Relaxed structures from a DFT study of Ru on Si's site in Si2CN4 (Aea2)

They can include metastable forms and reference structures, such as a clean host or a free molecule. Learned potentials proposed many of the starting structures, and made any amorphous part.

A periodic cell (C12N48RuSi23, charge -3, atomic moments summing to 2.7 μB), relaxed in r2SCAN with forces of up to 0.18 eV/Å left:
84
Lattice="10.9346 0 0 5.4673 -6.963 -7.2743 5.4673 6.963 -7.2743" pbc="T T T"
C 16.4 0.015 -14.337
C 10.749 -0.104 -14.224
C 13.567 0.108 -11.98
N 13.476 1.308 -11.997
N 19.427 -1.188 -11.871
N 13.661 -1.097 -11.906
C 19.167 -0.013 -11.888
N 18.889 1.158 -11.829
Si 7.641 -4.258 -9.672
N 16.847 -4.34 -9.749
Si 13.149 -4.106 -9.707
Si 10.413 -2.851 -9.728
Si 15.875 -2.948 -9.702
Si 16.918 2.717 -9.692
Si 11.468 2.835 -9.696
Si 8.701 4.081 -9.657
N 10.857 -1.216 -9.567
Si 14.224 4.152 -9.648
C 16.505 -0.137 -9.456
C 11.003 -0.022 -9.539
N 11.164 1.175 -9.465
N 16.477 -1.342 -9.413
N 16.539 1.08 -9.444
N 8.906 -3.193 -8.977
N 14.306 -3.098 -8.965
N 11.626 -3.807 -8.946
N 7.503 3.062 -8.939
N 12.96 3.224 -8.915
N 10.219 3.724 -8.905
N 15.726 3.707 -8.933
Ru 6.039 -4.147 -7.682
Si 11.504 -4.129 -7.257
Si 8.812 -2.767 -7.307
Si 14.187 -2.721 -7.264
N 8.782 -1.055 -7.257
Si 7.666 2.797 -7.251
Si 15.909 4.108 -7.261
N 13.425 -1.17 -7.194
Si 13.091 2.863 -7.223
Si 10.388 4.135 -7.237
C 13.463 0.032 -7.108
C 8.427 0.076 -7.087
N 10.742 5.79 -7.091
N 11.128 -5.76 -6.983
N 13.485 1.235 -6.982
N 16.06 -5.882 -6.914
N 8.118 1.225 -6.867
N 5.503 5.638 -6.922
N 8.826 3.862 -6.551
N 13.022 -3.799 -6.518
N 10.32 -3.151 -6.506
N 15.647 -2.78 -6.468
N 6.134 3.048 -6.528
N 14.366 3.803 -6.55
N 7.581 -3.439 -6.437
N 11.609 3.238 -6.441
Si 7.642 -3.986 -4.885
Si 14.25 4.125 -4.871
Si 8.68 4.261 -4.879
Si 13.139 -4.163 -4.845
Si 10.425 -2.804 -4.819
Si 4.89 -2.742 -4.822
N 10.992 1.212 -4.79
Si 6.034 2.781 -4.842
C 10.908 0.021 -4.661
Si 11.453 2.874 -4.67
N 10.82 -1.184 -4.515
N 5.75 1.159 -4.508
C 5.452 -0.002 -4.387
N 5.166 -1.158 -4.193
N 10.194 3.983 -4.183
N 11.614 -3.826 -4.085
N 6.138 -3.712 -4.075
N 7.529 3.218 -4.111
N 13.081 3.161 -4.136
N 4.82 3.749 -4.124
N 3.402 -3.23 -4.049
N 8.91 -3.135 -4.043
N 2.877 1.115 -2.367
C 2.83 -0.081 -2.238
C 8.272 0.027 -2.157
N 8.068 1.213 -2.218
N 2.797 -1.284 -2.061
N 8.463 -1.163 -2.051

A periodic cell (C12N48RuSi23, charge -1, atomic moments summing to 0.9 μB), relaxed in r2SCAN with forces of up to 0.16 eV/Å left:
84
Lattice="10.9346 0 0 5.4673 -6.963 -7.2743 5.4673 6.963 -7.2743" pbc="T T T"
C 16.359 0.049 -14.317
C 10.946 -0.25 -13.9
N 11.033 0.895 -13.533
N 19.3 -1.22 -11.957
N 13.642 -1.194 -11.92
C 19.149 -0.02 -11.932
N 18.977 1.173 -11.852
C 13.633 0.013 -11.847
N 13.623 1.212 -11.706
Si 15.818 -2.674 -9.75
Si 13.164 -4.173 -9.721
Si 7.627 -4.054 -9.701
Si 10.446 -2.82 -9.744
Si 11.459 2.835 -9.71
Si 16.998 2.843 -9.729
Si 14.216 4.108 -9.695
Si 8.761 4.25 -9.725
N 15.805 -0.984 -9.556
N 10.797 -1.178 -9.512
C 10.908 0.024 -9.499
C 16.329 0.1 -9.517
N 11.004 1.226 -9.421
N 16.842 1.19 -9.426
N 17.144 -3.43 -9.075
N 11.659 -3.776 -8.974
N 8.959 -3.223 -8.982
N 14.372 -3.22 -8.972
N 12.982 3.145 -8.957
N 7.537 3.305 -8.962
N 15.717 3.692 -8.963
N 10.272 3.869 -8.969
Ru 5.995 -4.5 -7.382
Si 11.484 -4.107 -7.29
Si 14.241 -2.861 -7.291
Si 8.768 -2.834 -7.304
Si 7.718 2.809 -7.321
Si 13.101 2.768 -7.284
Si 15.895 3.992 -7.28
Si 10.405 4.189 -7.281
C 8.291 0.006 -7.167
N 8.247 1.214 -7.162
N 8.353 -1.196 -7.125
C 13.574 -0.062 -7.063
N 11.011 -5.715 -7.042
N 13.788 -1.245 -7.035
N 13.333 1.12 -7.028
N 5.403 5.557 -6.997
N 10.761 5.815 -6.982
N 6.179 2.99 -6.554
N 8.878 3.827 -6.556
N 7.667 -3.844 -6.511
N 13.012 -3.833 -6.548
N 15.723 -3.164 -6.527
N 10.316 -3.079 -6.546
N 11.611 3.212 -6.531
N 14.372 3.659 -6.543
Si 13.179 -4.148 -4.865
Si 4.982 -2.85 -4.882
Si 10.433 -2.77 -4.857
Si 6.027 2.755 -4.857
Si 14.228 4.102 -4.891
Si 8.703 4.183 -4.886
Si 7.713 -4.152 -4.85
Si 11.449 2.876 -4.845
N 5.376 -1.224 -4.569
N 10.798 -1.138 -4.554
C 5.497 -0.031 -4.551
C 10.893 0.066 -4.589
N 10.973 1.271 -4.557
N 5.611 1.17 -4.453
N 10.245 3.917 -4.163
N 6.194 -3.788 -4.097
N 11.658 -3.756 -4.128
N 3.447 -3.154 -4.107
N 8.923 -3.143 -4.103
N 7.551 3.13 -4.131
N 13.02 3.122 -4.143
N 4.822 3.782 -4.148
N 2.958 -1.04 -2.25
C 8.215 -0.038 -2.161
N 8.033 1.154 -2.161
N 8.395 -1.229 -2.095
C 2.579 0.097 -2.107
N 2.173 1.239 -1.92

A periodic cell (C12N48RuSi23, charge +1, atomic moments summing to 0.8 μB), relaxed in r2SCAN with forces of up to 0.11 eV/Å left:
84
Lattice="10.9346 0 0 5.4673 -6.963 -7.2743 5.4673 6.963 -7.2743" pbc="T T T"
C 16.42 0.006 -14.318
N 19.293 -1.192 -11.882
C 13.666 -0.003 -11.89
C 19.164 0.008 -11.898
N 13.501 1.192 -11.9
N 19.041 1.207 -11.858
N 13.818 -1.196 -11.826
Si 7.734 -4.152 -9.723
Si 13.151 -4.179 -9.715
Si 10.451 -2.805 -9.721
Si 15.85 -2.784 -9.722
Si 11.474 2.819 -9.705
Si 16.98 2.796 -9.722
Si 14.234 4.134 -9.69
Si 8.747 4.159 -9.687
C 10.958 0.005 -9.462
N 16.706 1.158 -9.466
N 10.803 -1.188 -9.421
N 16.149 -1.179 -9.359
C 16.428 -0.009 -9.448
N 11.113 1.199 -9.438
N 11.649 -3.787 -8.959
N 17.141 -3.716 -9.025
N 8.935 -3.179 -8.976
N 14.381 -3.234 -8.95
N 12.987 3.192 -8.962
N 10.265 3.795 -8.956
N 7.532 3.197 -8.948
N 15.732 3.695 -8.95
N 15.978 -5.933 -7.268
Si 11.481 -4.151 -7.283
Si 8.783 -2.786 -7.313
Si 14.139 -2.77 -7.312
Si 7.72 2.805 -7.285
Si 13.132 2.826 -7.284
Si 15.897 3.99 -7.279
Si 10.423 4.157 -7.278
Ru 5.891 -4.29 -7.244
N 13.622 -1.191 -7.128
C 8.266 0.008 -7.07
C 13.587 0.013 -7.102
C 16.196 6.792 -7.137
N 11.072 -5.758 -7.002
N 8.337 -1.196 -7.033
N 8.198 1.208 -7.047
N 13.54 1.212 -7.022
N 5.407 5.618 -6.981
N 10.829 5.771 -7.021
N 7.582 -3.774 -6.531
N 13.002 -3.8 -6.535
N 10.276 -3.154 -6.538
N 15.668 -2.987 -6.494
N 6.187 3.063 -6.528
N 11.627 3.173 -6.526
N 8.896 3.821 -6.537
N 14.374 3.764 -6.536
Si 13.161 -4.142 -4.858
Si 10.426 -2.807 -4.856
Si 8.749 4.155 -4.86
Si 14.23 4.154 -4.864
Si 7.699 -4.14 -4.834
Si 4.94 -2.765 -4.788
Si 6.029 2.805 -4.837
Si 11.488 2.82 -4.847
N 10.797 -1.185 -4.589
C 10.949 0.011 -4.598
C 5.483 0.016 -4.512
N 5.598 1.211 -4.501
N 11.1 1.207 -4.54
N 5.367 -1.184 -4.45
N 6.155 -3.803 -4.128
N 11.641 -3.79 -4.116
N 8.907 -3.166 -4.098
N 3.42 -3.15 -4.09
N 7.549 3.164 -4.113
N 13.03 3.152 -4.12
N 4.823 3.819 -4.127
N 10.274 3.818 -4.119
N 2.929 -1.17 -2.152
C 8.25 -0.024 -2.177
N 8.001 1.151 -2.21
N 8.51 -1.199 -2.078
C 2.712 0.01 -2.13
N 2.476 1.194 -2.029

A periodic cell (C12N48RuSi23, charge +3, atomic moments summing to 0.8 μB), relaxed in r2SCAN with forces of up to 0.11 eV/Å left:
84
Lattice="10.9346 0 0 5.4673 -6.963 -7.2743 5.4673 6.963 -7.2743" pbc="T T T"
C 16.426 -0.006 -14.311
N 13.528 1.175 -12.01
N 19.264 -1.176 -11.875
C 13.662 -0.024 -11.936
C 19.158 0.027 -11.897
N 19.058 1.229 -11.865
N 13.781 -1.215 -11.825
Si 7.752 -4.193 -9.752
Si 13.143 -4.179 -9.712
Si 10.441 -2.793 -9.715
Si 15.825 -2.743 -9.747
Si 11.48 2.81 -9.681
Si 16.982 2.813 -9.73
Si 8.751 4.149 -9.681
Si 14.235 4.15 -9.691
N 16.694 1.165 -9.483
C 10.946 0.003 -9.41
C 16.451 -0.004 -9.431
N 11.193 1.18 -9.401
N 10.697 -1.175 -9.345
N 16.198 -1.182 -9.294
N 11.653 -3.758 -8.955
N 17.144 -3.686 -9.03
N 8.93 -3.236 -8.974
N 12.988 3.224 -8.956
N 10.262 3.783 -8.95
N 14.387 -3.225 -8.949
N 7.53 3.188 -8.946
N 15.73 3.694 -8.947
N 16.061 -5.902 -7.368
Ru 5.932 -4.261 -7.302
Si 11.496 -4.164 -7.288
Si 8.806 -2.792 -7.327
Si 14.145 -2.766 -7.308
Si 7.704 2.788 -7.28
Si 13.127 2.855 -7.282
Si 15.886 3.983 -7.275
Si 10.405 4.149 -7.271
C 16.236 6.812 -7.198
C 8.219 -0.027 -7.068
C 13.666 0.039 -7.069
N 8.121 1.167 -7.052
N 11.182 -5.785 -7.012
N 8.315 -1.233 -7.039
N 13.82 -1.16 -7.049
N 13.509 1.226 -7.034
N 5.392 5.642 -7.028
N 10.73 5.777 -6.998
N 7.544 -3.753 -6.519
N 13.002 -3.761 -6.528
N 10.261 -3.209 -6.534
N 15.688 -3.076 -6.479
N 6.178 3.075 -6.522
N 11.627 3.189 -6.52
N 8.889 3.782 -6.531
N 14.37 3.78 -6.526
Si 10.422 -2.808 -4.86
Si 8.73 4.133 -4.864
Si 14.223 4.18 -4.856
Si 7.703 -4.162 -4.8
Si 13.167 -4.124 -4.849
Si 4.964 -2.774 -4.757
Si 6.011 2.808 -4.831
Si 11.48 2.817 -4.849
N 10.765 -1.174 -4.664
C 5.494 0.013 -4.557
C 10.927 0.019 -4.623
N 5.452 -1.196 -4.54
N 5.538 1.213 -4.514
N 11.084 1.213 -4.52
N 6.157 -3.835 -4.112
N 11.646 -3.767 -4.115
N 8.905 -3.176 -4.096
N 3.43 -3.124 -4.091
N 7.54 3.139 -4.109
N 13.028 3.149 -4.123
N 4.82 3.842 -4.119
N 10.27 3.832 -4.123
C 8.256 -0.008 -2.166
N 2.938 -1.175 -2.115
N 8.552 -1.175 -2.109
C 2.664 -0.011 -2.098
N 7.975 1.161 -2.147
N 2.364 1.165 -1.994

A periodic cell (C12N48RuSi23, charge -1, atomic moments summing to 0.9 μB), relaxed in r2SCAN with forces of up to 0.18 eV/Å left:
84
Lattice="10.9346 0 0 5.4673 -6.963 -7.2743 5.4673 6.963 -7.2743" pbc="T T T"
C 16.382 0.055 -14.34
C 10.913 -0.223 -13.921
N 13.686 -1.171 -11.947
N 19.336 -1.193 -11.936
C 13.64 0.034 -11.872
C 19.155 0.003 -11.927
N 18.951 1.19 -11.857
N 13.591 1.232 -11.729
Si 10.465 -2.805 -9.762
Si 15.846 -2.662 -9.763
Si 13.185 -4.152 -9.74
Si 7.65 -4.043 -9.728
Si 11.48 2.855 -9.732
Si 17.006 2.863 -9.746
Si 14.237 4.134 -9.711
Si 8.771 4.252 -9.738
N 15.82 -0.975 -9.558
N 10.802 -1.161 -9.52
C 10.934 0.038 -9.515
C 16.328 0.116 -9.531
N 11.052 1.239 -9.446
N 16.823 1.214 -9.449
N 17.174 -3.416 -9.097
N 11.681 -3.754 -8.989
N 8.983 -3.222 -9.001
N 14.4 -3.213 -8.982
N 13.002 3.173 -8.973
N 7.549 3.308 -8.975
N 15.739 3.726 -8.974
N 10.285 3.872 -8.983
Ru 5.965 -4.45 -7.39
Si 11.496 -4.098 -7.307
Si 8.772 -2.829 -7.327
Si 14.234 -2.822 -7.307
Si 7.73 2.812 -7.334
Si 13.138 2.806 -7.298
Si 15.932 4.03 -7.293
Si 10.422 4.195 -7.297
N 8.353 -1.19 -7.161
C 8.302 0.012 -7.191
N 8.268 1.221 -7.174
N 11.027 -5.707 -7.065
N 13.703 -1.222 -7.098
C 13.59 -0.025 -7.093
N 13.455 1.174 -7.026
N 5.522 5.57 -6.979
N 10.791 5.82 -7.007
N 13.023 -3.819 -6.565
N 10.322 -3.071 -6.569
N 6.188 2.99 -6.571
N 11.635 3.218 -6.554
N 14.397 3.73 -6.569
N 8.895 3.832 -6.576
N 7.672 -3.836 -6.535
N 15.717 -3.083 -6.541
N 5.412 -6.029 -6.309
Si 7.716 -4.126 -4.875
Si 13.179 -4.13 -4.881
Si 4.976 -2.815 -4.893
Si 10.435 -2.752 -4.88
Si 6.055 2.772 -4.871
Si 11.477 2.894 -4.865
Si 14.255 4.136 -4.908
Si 8.731 4.202 -4.908
N 10.794 -1.117 -4.588
C 10.908 0.084 -4.615
N 11.008 1.288 -4.578
N 5.322 -1.19 -4.545
C 5.5 -0.004 -4.537
N 5.665 1.19 -4.445
N 13.05 3.144 -4.17
N 4.847 3.798 -4.168
N 10.269 3.929 -4.177
N 6.2 -3.752 -4.12
N 11.662 -3.726 -4.142
N 3.452 -3.154 -4.117
N 8.93 -3.13 -4.118
N 7.575 3.162 -4.147
N 2.975 -1.04 -2.258
C 8.237 -0.014 -2.18
N 8.056 1.178 -2.187
N 8.414 -1.205 -2.108
C 2.599 0.101 -2.138
N 2.198 1.245 -1.971

A periodic cell (C12N48RuSi23, charge -1, atomic moments summing to 0.9 μB), relaxed in r2SCAN with forces of up to 0.12 eV/Å left:
84
Lattice="10.9346 0 0 5.4673 -6.963 -7.2743 5.4673 6.963 -7.2743" pbc="T T T"
C 16.395 -0.013 -14.291
N 19.254 -1.251 -11.891
C 19.116 -0.053 -11.862
C 13.61 0.029 -11.874
N 13.382 1.209 -11.928
N 13.826 -1.156 -11.764
N 18.967 1.141 -11.765
Si 13.122 -4.198 -9.696
Si 7.674 -4.131 -9.652
Si 10.429 -2.833 -9.703
Si 15.834 -2.833 -9.66
Si 11.433 2.818 -9.686
Si 16.949 2.774 -9.661
Si 14.193 4.087 -9.651
Si 8.715 4.154 -9.661
N 10.853 -1.208 -9.496
C 10.929 -0.006 -9.496
N 16.012 -1.171 -9.368
C 16.362 -0.022 -9.399
N 16.707 1.134 -9.367
N 11.004 1.198 -9.444
N 17.109 -3.724 -9.018
N 8.924 -3.166 -8.95
N 11.621 -3.813 -8.93
N 14.338 -3.276 -8.922
N 12.951 3.126 -8.922
N 7.507 3.196 -8.905
N 15.697 3.687 -8.915
N 10.235 3.798 -8.912
N 15.538 -6.033 -7.29
Si 14.146 -2.879 -7.255
Si 8.762 -2.788 -7.273
Ru 5.844 -4.495 -7.217
Si 11.444 -4.163 -7.249
Si 13.09 2.745 -7.247
Si 7.691 2.835 -7.236
Si 15.855 4.026 -7.236
Si 10.406 4.144 -7.234
N 13.567 -1.289 -7.077
N 8.509 -1.119 -7.118
C 13.514 -0.088 -7.066
C 8.334 0.065 -7.055
C 15.884 6.75 -7.113
N 10.972 -5.772 -7
N 13.437 1.115 -7.001
N 10.885 5.745 -6.974
N 8.194 1.259 -6.937
N 5.331 5.608 -6.872
N 12.965 -3.891 -6.493
N 7.568 -3.665 -6.494
N 10.284 -3.139 -6.498
N 15.632 -3.064 -6.457
N 6.154 3.07 -6.505
N 11.586 3.127 -6.484
N 14.333 3.673 -6.503
N 8.864 3.873 -6.502
Si 7.643 -4.082 -4.871
Si 13.132 -4.2 -4.811
Si 4.895 -2.797 -4.805
Si 10.406 -2.842 -4.808
Si 6.013 2.794 -4.824
Si 11.444 2.799 -4.791
Si 14.194 4.084 -4.842
Si 8.726 4.193 -4.815
N 10.788 -1.22 -4.491
C 5.432 0 -4.497
C 10.911 -0.02 -4.531
N 5.651 1.183 -4.504
N 11.028 1.181 -4.505
N 5.205 -1.179 -4.412
N 6.134 -3.757 -4.076
N 11.61 -3.839 -4.066
N 8.893 -3.202 -4.05
N 12.998 3.103 -4.084
N 7.519 3.19 -4.087
N 4.784 3.763 -4.099
N 10.245 3.823 -4.087
N 3.387 -3.203 -4.049
N 7.915 1.103 -2.283
N 2.87 -1.177 -2.15
C 8.165 -0.069 -2.188
N 8.398 -1.248 -2.052
C 2.691 0.013 -2.088
N 2.5 1.201 -1.959

A periodic cell (C12N48RuSi23, charge -3, atomic moments summing to 2.6 μB), relaxed in r2SCAN with forces of up to 0.15 eV/Å left:
84
Lattice="10.9346 0 0 5.4673 -6.963 -7.2743 5.4673 6.963 -7.2743" pbc="T T T"
C 16.384 0.042 -14.381
C 10.832 0.083 -14.012
N 10.322 0.906 -13.187
N 13.815 -1.157 -11.942
N 19.414 -1.178 -11.867
C 19.088 -0.018 -11.891
C 13.662 0.039 -11.842
N 18.649 1.106 -11.807
N 13.521 1.222 -11.663
Si 7.703 -4.183 -9.774
Si 13.196 -4.096 -9.73
Si 15.955 -2.86 -9.715
Si 10.427 -2.821 -9.734
Si 11.523 2.848 -9.738
Si 16.944 2.828 -9.722
Si 8.754 4.086 -9.731
Si 14.263 4.17 -9.713
N 10.755 -1.169 -9.518
N 16.355 -1.205 -9.469
C 10.958 0.02 -9.525
C 16.432 -0.002 -9.498
N 11.156 1.21 -9.454
N 16.497 1.208 -9.47
N 17.107 -3.935 -9.172
N 11.679 -3.742 -8.981
N 8.93 -3.224 -8.992
N 14.397 -3.126 -8.998
N 7.548 3.107 -8.974
N 13.032 3.205 -8.972
N 10.278 3.78 -8.972
N 15.77 3.827 -8.962
Ru 5.753 -4.976 -7.366
Si 11.513 -4.094 -7.302
Si 8.734 -2.917 -7.292
Si 14.267 -2.797 -7.287
Si 7.704 2.775 -7.294
Si 13.195 2.853 -7.298
Si 10.431 4.161 -7.31
Si 15.983 4.27 -7.277
N 13.611 -1.191 -7.175
N 11.058 -5.724 -7.098
N 8.357 -1.244 -7.101
C 8.236 -0.049 -7.086
C 13.581 0.011 -7.12
N 10.767 5.807 -7.067
N 8.127 1.159 -7.014
N 13.528 1.219 -7.014
N 5.549 5.783 -6.977
N 13.035 -3.82 -6.555
N 10.333 -3.089 -6.568
N 6.189 3.121 -6.562
N 11.671 3.234 -6.557
N 8.919 3.781 -6.566
N 14.422 3.821 -6.583
N 7.683 -3.937 -6.532
N 15.73 -2.975 -6.543
Si 13.154 -4.195 -4.878
Si 7.706 -4.127 -4.895
Si 4.953 -2.828 -4.908
Si 10.437 -2.775 -4.877
Si 6.056 2.797 -4.884
Si 11.517 2.889 -4.872
Si 8.764 4.191 -4.895
Si 14.285 4.163 -4.914
C 10.945 0.061 -4.659
N 11.104 1.255 -4.666
N 10.771 -1.131 -4.602
N 5.749 1.164 -4.582
C 5.463 -0.012 -4.533
N 5.176 -1.176 -4.413
N 13.069 3.188 -4.193
N 10.287 3.872 -4.166
N 6.219 -3.705 -4.106
N 11.659 -3.726 -4.118
N 3.467 -3.303 -4.101
N 8.94 -3.144 -4.11
N 7.571 3.194 -4.14
N 4.838 3.759 -4.131
N 2.746 1.146 -2.392
C 2.797 -0.054 -2.315
N 2.865 -1.259 -2.207
N 8.39 -1.164 -2.166
C 8.241 0.032 -2.206
N 8.065 1.225 -2.198

A periodic cell (C12N48RuSi23, charge -3, atomic moments summing to 0.9 μB), relaxed in r2SCAN with forces of up to 0.16 eV/Å left:
84
Lattice="10.9346 0 0 5.4673 -6.963 -7.2743 5.4673 6.963 -7.2743" pbc="T T T"
C 16.42 0.025 -14.345
C 10.778 0.131 -14.286
N 19.444 -1.164 -11.858
C 13.666 0.01 -11.857
C 19.123 -0.001 -11.859
N 13.93 -1.172 -11.839
N 13.409 1.182 -11.792
N 18.728 1.133 -11.728
Si 7.74 -4.161 -9.729
Si 13.203 -4.138 -9.72
Si 15.982 -2.92 -9.652
Si 10.474 -2.811 -9.734
Si 16.936 2.797 -9.707
Si 11.495 2.862 -9.732
Si 8.742 4.118 -9.706
Si 14.23 4.115 -9.743
N 10.879 -1.177 -9.519
N 16.333 -1.241 -9.46
C 10.981 0.025 -9.535
C 16.44 -0.042 -9.477
N 11.081 1.227 -9.488
N 16.535 1.169 -9.441
N 17.173 -3.928 -9.05
N 11.689 -3.771 -8.969
N 8.966 -3.161 -9.004
N 14.411 -3.193 -8.969
N 7.534 3.137 -8.958
N 13.008 3.174 -8.961
N 15.733 3.782 -8.974
N 10.267 3.794 -8.946
Si 11.508 -4.109 -7.288
Si 8.757 -2.839 -7.322
Si 14.259 -2.814 -7.277
Si 7.694 2.836 -7.275
Si 13.201 2.839 -7.285
Si 10.446 4.153 -7.279
Si 15.958 4.298 -7.31
Ru 5.889 -4.93 -7.177
N 13.612 -1.198 -7.209
N 5.579 5.831 -7.175
N 11.06 -5.738 -7.062
N 8.456 -1.162 -7.12
C 8.258 0.022 -7.069
C 13.602 0.003 -7.132
N 8.074 1.215 -6.962
N 13.574 1.212 -7.008
N 10.84 5.785 -7.026
N 7.635 -3.827 -6.596
N 10.317 -3.108 -6.562
N 6.184 3.197 -6.551
N 14.411 3.837 -6.571
N 15.348 -6.036 -6.529
N 13.017 -3.809 -6.53
N 15.719 -2.956 -6.521
N 11.671 3.191 -6.537
N 8.931 3.805 -6.53
Si 7.616 -4.152 -4.963
Si 13.147 -4.184 -4.857
Si 4.92 -2.785 -4.887
Si 10.404 -2.825 -4.867
Si 6.058 2.825 -4.887
Si 14.282 4.168 -4.895
Si 11.543 2.834 -4.85
Si 8.804 4.166 -4.843
N 10.716 -1.177 -4.567
C 10.965 0.002 -4.628
N 5.732 1.191 -4.63
N 11.207 1.183 -4.641
C 5.438 0.021 -4.542
N 5.14 -1.137 -4.39
N 13.076 3.191 -4.155
N 11.635 -3.764 -4.106
N 6.186 -3.674 -4.096
N 3.438 -3.26 -4.08
N 8.897 -3.226 -4.138
N 7.573 3.19 -4.125
N 4.85 3.784 -4.129
N 10.311 3.778 -4.107
C 2.833 -0.019 -2.271
N 2.832 1.184 -2.336
N 2.865 -1.226 -2.174
N 8.357 -1.216 -2.224
C 8.218 -0.018 -2.244
N 8.046 1.175 -2.232

A periodic cell (C12N48RuSi23, charge -2), relaxed in r2SCAN with forces of up to 0.29 eV/Å left:
84
Lattice="10.9346 0 0 5.4673 -6.963 -7.2743 5.4673 6.963 -7.2743" pbc="T T T"
C 16.424 0.013 -14.339
C 21.45 0.142 -14.18
N 13.932 -1.188 -11.861
C 13.662 -0.01 -11.887
N 19.433 -1.162 -11.846
C 19.093 -0.005 -11.823
N 13.385 1.16 -11.842
N 18.702 1.131 -11.696
Si 13.199 -4.151 -9.73
Si 7.745 -4.137 -9.719
Si 15.973 -2.884 -9.669
Si 10.485 -2.81 -9.733
Si 11.518 2.844 -9.723
Si 16.947 2.821 -9.71
Si 8.766 4.117 -9.717
Si 14.237 4.116 -9.741
N 10.909 -1.186 -9.501
N 16.297 -1.206 -9.462
C 11.003 0.016 -9.518
C 16.407 -0.006 -9.478
N 11.098 1.218 -9.472
N 16.497 1.205 -9.439
N 17.183 -3.861 -9.025
N 11.686 -3.788 -8.975
N 14.411 -3.203 -8.979
N 8.973 -3.146 -9.003
N 7.55 3.148 -8.967
N 13.037 3.148 -8.96
N 10.292 3.795 -8.958
N 15.757 3.834 -8.976
Si 11.497 -4.123 -7.294
Si 14.267 -2.876 -7.286
Si 8.758 -2.826 -7.322
Si 7.707 2.845 -7.286
Si 13.226 2.819 -7.282
Si 10.473 4.142 -7.286
Si 15.946 4.313 -7.311
Ru 5.882 -4.826 -7.195
N 5.45 5.924 -7.152
N 11.05 -5.748 -7.057
N 8.415 -1.166 -7.094
N 13.799 -1.22 -7.098
C 8.221 0.021 -7.063
C 13.716 -0.017 -7.073
N 8.03 1.214 -6.973
N 13.625 1.192 -6.996
N 10.856 5.773 -7.018
N 7.634 -3.842 -6.602
N 10.311 -3.112 -6.565
N 6.207 3.269 -6.559
N 14.419 3.851 -6.563
N 15.249 -5.91 -6.465
N 13.004 -3.817 -6.53
N 15.743 -3.178 -6.535
N 11.693 3.171 -6.54
N 8.957 3.789 -6.539
Si 7.653 -4.155 -4.95
Si 13.148 -4.189 -4.854
Si 4.952 -2.842 -4.897
Si 10.415 -2.816 -4.873
Si 6.058 2.837 -4.903
Si 11.551 2.826 -4.852
Si 8.81 4.148 -4.855
Si 14.282 4.171 -4.88
C 5.441 0.012 -4.672
N 5.694 1.195 -4.705
N 5.171 -1.161 -4.584
N 10.7 -1.17 -4.572
C 10.962 0.006 -4.623
N 11.217 1.183 -4.62
N 6.211 -3.702 -4.095
N 11.647 -3.742 -4.107
N 3.458 -3.261 -4.097
N 8.917 -3.238 -4.133
N 7.575 3.174 -4.135
N 13.081 3.181 -4.146
N 4.857 3.793 -4.13
N 10.321 3.781 -4.113
C 8.199 -0.029 -2.256
N 2.897 -1.22 -2.19
N 8.324 -1.228 -2.23
C 2.823 -0.013 -2.24
N 2.76 1.192 -2.235
N 8.044 1.165 -2.241

A periodic cell (C12N48RuSi23, charge -1, atomic moments summing to 0.9 μB), relaxed in r2SCAN with forces of up to 0.19 eV/Å left:
84
Lattice="10.9346 0 0 5.4673 -6.963 -7.2743 5.4673 6.963 -7.2743" pbc="T T T"
C 16.415 0.013 -14.35
C 21.484 -0.166 -14.067
N 13.865 -1.176 -11.89
N 19.374 -1.186 -11.921
C 13.663 0.013 -11.889
C 19.118 -0.007 -11.885
N 13.451 1.197 -11.821
N 18.834 1.16 -11.779
Si 7.731 -4.132 -9.737
Si 13.206 -4.145 -9.734
Si 10.484 -2.813 -9.746
Si 15.928 -2.806 -9.72
Si 11.503 2.839 -9.736
Si 16.968 2.834 -9.737
Si 8.759 4.134 -9.717
Si 14.246 4.136 -9.722
N 10.868 -1.185 -9.497
N 16.205 -1.155 -9.466
C 10.988 0.015 -9.519
C 16.383 0.033 -9.502
N 11.103 1.215 -9.48
N 16.542 1.228 -9.478
N 17.179 -3.728 -9.074
N 11.693 -3.782 -8.983
N 8.983 -3.193 -9.007
N 14.412 -3.19 -8.974
N 7.549 3.159 -8.969
N 13.02 3.173 -8.974
N 10.284 3.8 -8.971
N 15.761 3.793 -8.97
Ru 5.868 -4.488 -7.272
Si 11.513 -4.134 -7.304
Si 8.78 -2.852 -7.329
Si 14.224 -2.807 -7.297
Si 7.727 2.784 -7.3
Si 13.167 2.813 -7.299
Si 15.937 4.083 -7.287
Si 10.436 4.152 -7.296
N 11.086 -5.754 -7.061
N 8.404 -1.21 -7.123
N 13.641 -1.219 -7.106
C 8.289 -0.015 -7.106
C 13.6 -0.015 -7.098
N 8.188 1.188 -7.03
N 13.536 1.189 -7.034
N 10.803 5.779 -7.032
N 5.483 5.654 -6.937
N 15.66 -5.979 -6.614
N 7.645 -3.834 -6.567
N 13.032 -3.831 -6.553
N 10.322 -3.132 -6.567
N 6.197 3.065 -6.559
N 8.915 3.799 -6.559
N 14.404 3.764 -6.567
N 15.718 -2.996 -6.525
N 11.658 3.189 -6.548
Si 13.165 -4.16 -4.87
Si 7.694 -4.126 -4.907
Si 4.956 -2.789 -4.863
Si 10.427 -2.795 -4.883
Si 6.065 2.797 -4.868
Si 11.528 2.845 -4.861
Si 14.274 4.146 -4.896
Si 8.785 4.17 -4.882
N 10.721 -1.152 -4.609
C 10.944 0.032 -4.632
N 11.156 1.218 -4.594
C 5.472 0.01 -4.516
N 5.684 1.197 -4.509
N 5.246 -1.169 -4.44
N 13.077 3.159 -4.159
N 4.86 3.802 -4.151
N 6.197 -3.734 -4.124
N 11.662 -3.728 -4.127
N 3.456 -3.222 -4.102
N 8.931 -3.194 -4.116
N 7.581 3.181 -4.137
N 10.304 3.829 -4.144
N 2.882 -1.206 -2.196
N 8.39 -1.205 -2.162
C 2.738 -0.008 -2.196
C 8.249 -0.009 -2.22
N 8.103 1.187 -2.223
N 2.577 1.186 -2.131
